| Compound | Symmetry | Case | Method | Result | measured |
|---|---|---|---|---|---|
| ZnTiO3 | P-1 | Mg substituting for Zn, 1 in 6 | GGA-PBEsol | lattice constant a 3.166 Å; lattice constant b 5.812 Å; lattice constant c 6.595 Å; mean distance from the doped site to its 6 nearest neighbours 2.107 Å; change in volume per atom -0.117 % | - |
| ordered PbSe0.2Te0.8 | I4/mmm | - | GGA-PBEsol | lattice constant a 4.515 Å; lattice constant c 31.86 Å | - |
| Sb2STe2 | R3m | - | PBE+D3(BJ) | lattice constant a 4.144 Å; lattice constant c 28.68 Å; density 6.198 g/cm³; mean distance to the nearest neighbour 2.899 Å; mean spacing of the layers 9.560 Å | - |
| MoTa | Pm-3m | Zr(Ta) center, sublattice concentration 1/16 | GGA-PBEsol | lattice constant a 3.202 Å; mean distance from the doped site to its 8 nearest neighbours 2.799 Å; change in volume per atom 0.495 % | - |
| ordered ZnS0.5Te0.5 | R3m | - | GGA-PBEsol | lattice constant a 4.046 Å; lattice constant c 19.86 Å; density 5.138 g/cm³; mean distance to the nearest neighbour 2.400 Å; shortest distance between two atoms 2.309 Å | - |
| gallium(III) arsenide | P3m1 | C(As) center, sublattice concentration 1/18 | r²SCAN | lattice constant a 3.945 Å; lattice constant c 6.534 Å; mean distance from the doped site to its 4 nearest neighbours 2.041 Å; change in volume per atom -3.317 % | - |
| Al6P2As3Sb | Cm | - | r²SCAN | lattice constant a 6.952 Å; lattice constant b 12.04 Å; lattice constant c 6.606 Å; density 3.425 g/cm³; mean distance to the nearest neighbour 2.429 Å; β of the conventional cell 90.00 ° | - |
| TiTaNbMo3 | Cmm2 | - | DFT-LDA | lattice constant a 3.168 Å; lattice constant b 4.533 Å; lattice constant c 13.13 Å; density 10.74 g/cm³; mean distance to the nearest neighbour 2.686 Å; shortest distance between two atoms 2.645 Å | - |
| Mo2STe3 | P3m1 | Sb substituting for Te (site 2 of 3), 1 in 12 | rev-vdW-DF2 | lattice constant a 3.425 Å; lattice constant c 13.60 Å; mean distance from the doped site to its 3 nearest neighbours 2.784 Å; change in volume per atom -0.846 % | - |
| MoO3 | Pm-3m | - | GGA-PBEsol | lattice constant a 3.788 Å | - |
| ordered In0.25Ga0.25Al0.5Sb | Amm2 | - | r²SCAN | lattice constant a 4.428 Å; lattice constant b 8.876 Å; lattice constant c 12.51 Å | - |
| lithium calcium silicate | I-42m | Ge(Si) center, sublattice concentration 1/4 | GGA-PBEsol | lattice constant a 5.047 Å; lattice constant c 6.481 Å; mean distance from the doped site to its 4 nearest neighbours 1.762 Å; change in volume per atom 1.529 % | - |
| In3Ga2P3As2 | Cm | - | r²SCAN | lattice constant a 7.110 Å; lattice constant b 4.105 Å; lattice constant c 16.99 Å | - |
| ordered AlP0.25As0.5Sb0.25 | Pmm2 | - | GGA-PBEsol | lattice constant a 4.061 Å; lattice constant b 8.142 Å; lattice constant c 5.732 Å | - |
| PbSiC2 | P-4m2 | Al substituting for Si, 1 in 8 | GGA-PBE | lattice constant a 3.399 Å; lattice constant c 4.936 Å; mean distance from the doped site to its 4 nearest neighbours 2.062 Å; change in volume per atom 1.201 % | - |
| Ni | Fm-3m | - | GGA-PBEsol | lattice constant a 3.467 Å; density 9.351 g/cm³; mean distance to the nearest neighbour 2.452 Å; shortest distance between two atoms 2.452 Å | a = 3.524 Å (cubic), density = 8880 kg/m³, or 8.88 g/cm³ (fcc) |
| In8N5P3 | P3m1 | - | r²SCAN | lattice constant a 3.771 Å; lattice constant c 24.66 Å | - |
| ordered In3Te3.5Se0.5 | R3m | far configuration | r²SCAN+D3(BJ) | lattice constant a 8.497 Å; lattice constant c 40.59 Å; shortest distance between the two Se atoms 5.983 Å | - |
| inverse spinel Zn2SnO4 | Imma | Sb substituting for Sn, 1 in 4 | GGA-PBE | lattice constant a 6.125 Å; lattice constant b 6.353 Å; lattice constant c 8.843 Å; mean distance from the doped site to its 6 nearest neighbours 2.078 Å; change in volume per atom 1.271 % | - |
| Al6Cu5Ir | Pmmm | Au(Cu) center (next to 8 Al, 5 Cu and 1 Ir), sublattice concentration 1/10 | GGA-PBEsol | lattice constant a 2.970 Å; lattice constant b 6.038 Å; lattice constant c 8.847 Å; mean distance from the doped site to its 14 nearest neighbours 2.798 Å; change in volume per atom 1.985 % | - |
| Ni3Co3FePt | P4mm | -1.5% biaxial strain in the (001) plane | GGA-PBE | lattice constant a 3.540 Å; lattice constant c 7.363 Å | - |
| C16 CuAl2 | - | Pt(Cu) center, sublattice concentration 1/8 | GGA-PBEsol | lattice constant a 6.022 Å; lattice constant c 4.859 Å; mean distance from the doped site to its 10 nearest neighbours 2.573 Å; change in volume per atom 1.441 % | - |
| barium diselenide | C2/c | - | DFT-LDA | lattice constant a 9.424 Å; lattice constant b 4.793 Å; lattice constant c 9.130 Å; density 5.321 g/cm³; mean distance to the nearest neighbour 2.692 Å; mean distance from Se to its nearest neighbour 2.446 Å | a = 9.82, b = 4.929, c = 9.335 Å (powder, Guinier X-ray diffraction, on the paper's own axes), density = 4.94 g/cm³ (ThC2 type, X-ray diffraction) |
| Al2In5P7 | Cm | Si(Al) center (site 1 of 2), sublattice concentration 1/6 | GGA-PBEsol | lattice constant a 7.062 Å; lattice constant b 4.077 Å; lattice constant c 23.31 Å; mean distance from the doped site to its 4 nearest neighbours 2.362 Å; change in volume per atom -0.225 % | - |